DFT results

Task: estimate the PBE+U result for Ba3Al2TiO8 (Cm, no. 8) (remark: doubtful).
Answer: harmonic average of the effective mass of holes over crystal directions 3.099 m0

Q: What does DFT-PBE give for EuZnAlP2 (P2/m, no. 10)?
A: The calculated E_gap is 0.00 eV.

Q: What does DFT-PBE give for ZrSiO4 (zirconium silicate) (Cmmm, no. 65) (constrained to the TiSiO4 lattice)?
A: The wavenumber of the lowest-lying optical phonon at the Brillouin zone centre (negative if imaginary) is -91.63 cm⁻¹.

Task: estimate the PBEsol+U result for LiCuS (F-43m) (remark: without LO-TO splitting).
Answer: highest phonon wavenumber at q = 0 (without LO–TO splitting) 376 cm⁻¹

Task: estimate the LAK result for CsPbI3 (cesium lead iodide) (P4/mbm, no. 127).
Answer: harmonic average of the effective mass of holes over crystal directions 0.244 m0

Task: estimate the DFT-HSE06 result for an isolated sheet of CrCl3 (chromium(III) chloride).
Answer: CBM depth below vacuum 4.27 eV

Task: estimate the DFT-PBE result for CaMgF4 (Cmc21) (at 4 GPa).
Answer: volume 12.2 Å³ per atom

Task: estimate the DFT-r2SCAN result for GeSn2N4 (P21/m, no. 11) (uniaxial [001] strain of +1.5%).
Answer: volume 15.3 Å³ per atom

As measured, MoS2 (R3m) has a volume of 17.68 Å³/atom (diffraction).
Q: What does DFT (LDA) give for 1T-molybdenum disulfide?
A: The volume is 16.5 Å³ per atom.

Q: What does SevenNet-l3i5 (machine-learned potential) give for Zn3Ga2O6 (R3m, no. 160)?
A: The volume is 11.6 Å³ per atom.

Task: estimate the HSE06@PBE result for BaSrHf2O6 (P4/mmm) (+3% biaxial strain in the (001) plane).
Answer: calculated E_gap 5.20 eV

Task: estimate the MACE-MPA-0 (machine-learned potential) result for GaAlNSb (Pmm2, no. 25) (remark: doubtful: it relaxed to a cell whose proportions differ from the given one's by over 8%).
Answer: volume 18.5 Å³ per atom

As measured, BaTiO3 (Pm-3m) has a band gap of 3.41 eV (thermal gap from high-temperature equilibrium conductivity (above 600 C), conductivity minimum vs PO2).
Q: What does DFT-PBEsol give for cubic perovskite barium titanate?
A: The calculated E_gap is 1.69 eV.

Task: estimate the PBE+D3(BJ) result for AuBr (P42/ncm) (-1% uniaxial strain along [100]).
Answer: strain-induced change in total energy 0.128 meV/atom and σ_uniaxial (tensile > 0) -0.138 GPa

Task: estimate the DFT-PBEsol result for ordered SnS1.75Te0.25 (R3m, no. 160).
Answer: calculated Eg^dir 0.258 eV

Q: What does DFT-PBE give for MgPb (P4/mmm, no. 123) (+3.6% isotropic strain within the (001) plane)?
A: The wavenumber of the lowest-lying optical phonon at the Brillouin zone centre (negative if imaginary) is 128.3 cm⁻¹.

Measurements on unstrained C (diamond, Fd-3m) find a band gap of 5.45 eV (298 K).
Q: What does HSE06@PBE give for cubic diamond (carbon) ((111) in-plane biaxial strain of +1%, no out-of-plane cell relaxation)?
A: The calculated E_gap is 5.20 eV.

Task: estimate the DFT-r2SCAN result for Ba2AlTaO6 (Fm-3m).
Answer: bulk modulus K 178 GPa

Q: What does DFT-PBEsol give for TlPO3 (thallium metaphosphate) (P-421c, no. 114) (ε = +1% along [001], all other strain components zero)?
A: The harmonic average of the effective mass of holes over crystal directions is 1.276 m0, the strain-induced change in total energy is -0.078 meV/atom and the σ_uniaxial (tensile > 0) is 0.292 GPa.

Task: estimate the DFT-PBE result for SrIn2Si2 (I4/mmm, no. 139).
Answer: formation energy per atom -0.08 eV per atom

Measurements on AlAs (F-43m) find a shear modulus of 44 GPa and a Young's modulus of 116 GPa.
Task: estimate the DFT-PBE result for WZ aluminum arsenide.
Answer: harmonic average of the effective mass of holes over crystal directions 0.273 m0, Hill-averaged shear modulus GH 38.43 GPa, Hill Young's modulus EH 96.85 GPa, C11 123.7 GPa and C12 45.24 GPa

Q: What does rSCAN give for hcp ruthenium (P63/mmc, no. 194) (-1.6% isotropic strain within the (10-10) plane)?
A: The density of states N(E) averaged over approximately EF ± 0.2 eV is 0.770 states/eV per atom and the average Fermi velocity is 7.098 10⁵ m/s.

Task: estimate the DFT-PBEsol result for PbSiGe2 (P-4m2) (P222 order).
Answer: volume 25.9 Å³ per atom

Task: estimate the HSE06@PBE result for ordered In0.375Ga0.625Se0.75S0.25 (P3m1, no. 156) (-1% isotropic strain within the (0001) plane).
Answer: calculated E_gap 1.71 eV